Calculated properties

V2Cr3 (I4/mmm), ε_biax = -1% in the (110) plane by PBEsol → electronic density of states near the Fermi level (within about 0.2 eV) 0.626 states/eV per atom, energy difference ΔE with respect to the unstrained lattice 2.777 meV per atom, half-trace of the in-plane stress tensor (compression negative) -3.696 GPa
TaZrCN (P63mc), in the TaNbCN lattice by HSE06 → electronic density of states near the Fermi level (within about 0.2 eV) 0.204 states/eV per atom
Ca2MoCuN2 (Pmmm) by HSE06 → electronic density of states near the Fermi level (within about 0.2 eV) 0.281 states/eV per atom, spin polarisation near the Fermi level -33.28 %, maximum local spin moment 1.497 Bohr magnetons
Ga2C (P-3m1) by PBEsol → electronic density of states near the Fermi level (within about 0.2 eV) 0.201 states/eV per atom, average Fermi velocity 8.796 10⁵ m/s, free-carrier plasma energy averaged over all directions 6.337 eV, in-plane Drude plasma frequency 6.235 eV, ωp ∥ c 6.537 eV, ρ0λ averaged over transport directions 13.98 10⁻¹⁶ Ω m²
YRh2NiB (P4/mmm), uniaxial strain ∥ [100]: -1% by r²SCAN → electronic density of states near the Fermi level (within about 0.2 eV) 0.063 states/eV per atom, energy difference ΔE with respect to the unstrained lattice 1.292 meV per atom, stress along the uniaxial loading direction (positive for tension) -2.982 GPa
ScZrW4 (F-43m), -2.25% biaxial strain parallel to (111), zero out-of-plane strain by PBEsol → electronic density of states near the Fermi level (within about 0.2 eV) 0.625 states/eV per atom, energy difference ΔE with respect to the unstrained lattice 29.22 meV per atom, half-trace of the in-plane stress tensor (compression negative) -12.18 GPa
Ru2Si (Fm-3m) by HSE06 → electronic density of states near the Fermi level (within about 0.2 eV) 0.817 states/eV per atom, average Fermi velocity 6.104 10⁵ m/s
ScCo2Sn (Fm-3m) by PBEsol → electronic density of states near the Fermi level (within about 0.2 eV) 0.386 states/eV per atom, average Fermi velocity 4.056 10⁵ m/s, spin polarisation near the Fermi level 76.50 %, maximum local spin moment 0.627 Bohr magnetons [experiment: ordered moment = 0.55 μB (for Co, magnetization at 5 K)]